RbBi2F7 (C2/m) by DFT (r2SCAN) => magnetization M 0.00 μ_B/atom
NaHfF5 (C2/c) by hybrid DFT (HSE06) => theoretical VBM–CBM gap 9.07 eV
4Hb-tantalum(IV) sulfide (P63/mmc) by r²SCAN, from the Fermi surface => ⟨ω_p⟩ 3.53 eV
AlB2-type LuB2 (P6/mmm) by DFT (r2SCAN) => shear modulus 185.1 GPa, elastic modulus (E) 415 GPa
Be(BF4)F (P21) by DFT (r2SCAN) => optical dielectric constant 1.81
antifluorite dirhodium phosphide by DFT (PBEsol) => intrinsic resistivity at 300 K 3.9 μΩ cm
AlOI (aluminium oxyiodide) (Pmmn) by hybrid DFT (HSE06) => theoretical VBM–CBM gap 3.09 eV
Zn2(TeO3)Cl2 (P21/m) by r²SCAN+rVV10 => formation enthalpy -1.39 eV/atom
NiCu5Al6 (P-3m1), compare: mixture by RPBE against the same mixture => energy above the competing-phase mixture (RPBE) 53 meV atom⁻¹
NaH (sodium hydride) (F-43m) by r²SCAN+rVV10 => ρ 1.15 g cm⁻³, ΔE vs. competing phases 77 meV atom⁻¹, E_coh 1.96 eV/atom [experimental value: NaH (Fm-3m): cohesive energy 91.7 kcal/mol (atomization energy per formula unit); NaH (rock-salt, Fm-3m): density 1.36 g/cm³]
Y3Sn5Bi2 (Cmmm) by r²SCAN+rVV10 => V/N 26.9 A^3/atom
TiNi2Si2 (I4/mmm) by r²SCAN, from the Fermi surface => ⟨ω_p⟩ 4.50 eV
monoclinic sodium metathioantimonite (C2/c) by r²SCAN+rVV10 => theoretical VBM–CBM gap 1.01 eV [experimental value: band gap 1.73 eV (monoclinic, powder, 300 K, UV-Vis diffuse reflectance)]
DyHgSn (P-62m) by DFT (r2SCAN) => formation enthalpy -0.48 eV/atom
BaSbO3 (R-3) by hybrid DFT (HSE06) => theoretical smallest valence-to-conduction band separation at the same k-point 2.84 eV, ρ 6.72 g cm⁻³ [experimental value: BaSbO3 (breathing-distorted cubic perovskite, Fm-3m): smallest direct gap 2.54 eV (powder, 300 K, diffuse reflectance spectroscopy)]
SrCdAsH (P3m1) by r²SCAN, of the electrons alone, at long wavelengths => refractive index 2.959, birefringence magnitude 0.338